Computed values

Crystal; Space group; System; Functional; Remark; Result; observed
IrSn; P21/c, No. 14; -; PET-OMat-S (machine-learned potential); -; ΔE_f -0.06 eV per atom; -
C2H6Br5SeTa; Cmc21, No. 36; at 1 GPa; PET-OMat-S+D3(BJ) (machine-learned potential); -; volume 18.2 Å³/atom; -
Ta2VW3; P4/mmm, No. 123; -; PBEsol; -; volume 15.8 Å³/atom; -
Gd3SnC; Pm-3m; -; HSE06; doubtful: it includes the strain energy of another functional's geometry; ΔE_f -0.64 eV per atom; -
Mg2Sc6O; Fm-3m, No. 225; (001) biaxial strain, ε_∥ = -3.6%, ε_⊥ = 0; HSE06; -; theoretical bandgap energy 0.00 eV; -
CoAg; R-3m, No. 166; FM; rSCAN; doubtful: it includes the strain energy of another functional's geometry; ΔE_f 0.42 eV per atom; -
Zr3SnSe6Te2; P1, No. 1; -; r²SCAN+D3(BJ); -; volume 28.0 Å³/atom; -
BaAg2MnS4; I222, No. 23; -; optB88-vdW; -; theoretical bandgap energy 0.00 eV; -
In2SnS; I-42d, No. 122; (001) biaxial strain, ε = +1.5%; PBEsol; -; volume 30.9 Å³/atom; -
MgMn2SeTe2; Immm, No. 71; -; r2SCAN; not the ground state; "electronic DOS in a window of about ±0.2 eV centered on the Fermi energy 0.036 states/eV per atom; spin polarization around the Fermi energy 99.00 %; largest atomic spin magnetic moment 4.612 Bohr magnetons"; -
NiPdSi; P4/nmm, No. 129; -; HSE06; doubtful: it includes the strain energy of another functional's geometry; ΔE_f -0.55 eV per atom; -
VNi5Cu2; I4/mmm, No. 139; (001) biaxial strain, ε = +2.4%; HSE06; -; theoretical bandgap energy 0.00 eV; -
Pd2NiSn; P4/nmm, No. 129; -; PBEsol; -; "elastic stiffness constant C33 212.3 GPa; elastic stiffness constant C44 77.00 GPa; Hill-averaged Poisson ratio 0.369; longitudinal sound velocity v_l (polycrystalline) 4.767 km s⁻¹; S-wave velocity of the polycrystalline material 2.171 km s⁻¹; θ_D from elastic constants 297.9 K"; -
manganous oxide; R-3m, No. 166; (0001) biaxial strain, ε = -3.6%; PBEsol; doubtful; out-of-plane strain normal to (0001) 4.341 %; -
chi-WCo3; -; -; r2SCAN; doubtful; volume 11.4 Å³/atom; volume = 11.69 Å³/atom (diffraction)
AgHgSI; Pmma; +2.4% biaxial strain in the (001) plane, other dimensions held; HSE06; -; "theoretical lowest direct bandgap 2.328 eV; harmonic average of the effective mass of holes over crystal directions 1.595 m_0"; -
ZrTaV4; Cm, No. 8; -; PET-OMAD-S (machine-learned potential); -; bulk modulus B_0 150 GPa; -
HfTaTeSSe2; C2/m, No. 12; (010) biaxial strain, ε = +0.8%; rev-vdW-DF2; -; "electronic DOS in a window of about ±0.4 eV centered on the Fermi energy 0.409 states/eV per atom; E_strained − E_unstrained 0.701 meV/atom; avg. in-plane stress (+ = tension) 0.628 GPa"; -
SrAuZn2Ga; I4mm; -; HSE06; -; volume 21.3 Å³/atom; -
CsRbH2Cl4; I422, No. 97; at 1.5 GPa; PBEsol; -; volume 25.0 Å³/atom; -
SrLa2Nb2O9; I4/mmm, No. 139; -; LAK; -; electron effective mass m* 0.47 m_0; -
C6H14O5; C2; at 3 GPa; CHGNet 0.3.0+D3(BJ) (machine-learned potential); -; volume 6.6 Å³/atom; -
lanthanum aluminium oxide; Pm-3m, No. 221; with the lattice vectors of LaTiO3; r2SCAN; -; wavenumber of the lowest-lying optical phonon at the Brillouin zone centre (negative if imaginary) 34.38 cm-1; -
infinite-layer nickelate GdNiO2; -; at 8 GPa; TASK; -; magnetic moment per atom 1.98 Bohr magnetons per atom; -
C10H24Cu2N4O8; P-1; at 1 GPa; SCAN+rVV10; "not the ground state; doubtful"; harmonic average of the effective mass of holes over crystal directions 2.916 m_0; -
CoNiCu4Al4; Cm; at 4.5 GPa; r2SCAN; -; electronic DOS in a window of about ±0.2 eV centered on the Fermi energy 0.497 states/eV per atom; -
MgHg3Se3Te; P3m1, No. 156; (11-20) biaxial strain, ε = -1.5%; r2SCAN; -; out-of-plane strain normal to (11-20) 1.743 %; -
HfTa2Mn3; I4/mmm, No. 139; I4/mmm ordering, 56% unlike pairs; r2SCAN; doubtful: the cells may be in different spin or electronic states, so their differences needn't come from the stated change; electronic DOS in a window of about ±0.4 eV centered on the Fermi energy 0.593 states/eV per atom; -
Y6Ga3O2; I4/mmm; -; PBEsol; -; ΔE_f -1.44 eV per atom; -
In4NAsBi2; P3m1; -; PET-OMat-S (machine-learned potential); -; ΔE_f 0.21 eV per atom; -
MnCoB2; Pmc21; at 6 GPa; MACE-MPA-0 (machine-learned potential); -; "Voigt–Reuss–Hill shear modulus 157.3 GPa; Hill Young's modulus E_H 392.7 GPa; Hill-averaged Poisson ratio 0.248; longitudinal sound velocity v_l (polycrystalline) 8.014 km s⁻¹; S-wave velocity of the polycrystalline material 4.640 km s⁻¹; θ_D from elastic constants 776.6 K"; -
beta-acetonitrile (C2H3N); Cmc21; +3% uniaxial strain along [010]; HSE06+D3; -; "theoretical lowest direct bandgap 8.392 eV; E_strained − E_unstrained 0.071 meV/atom; uniaxial stress (tension positive) 0.366 GPa"; -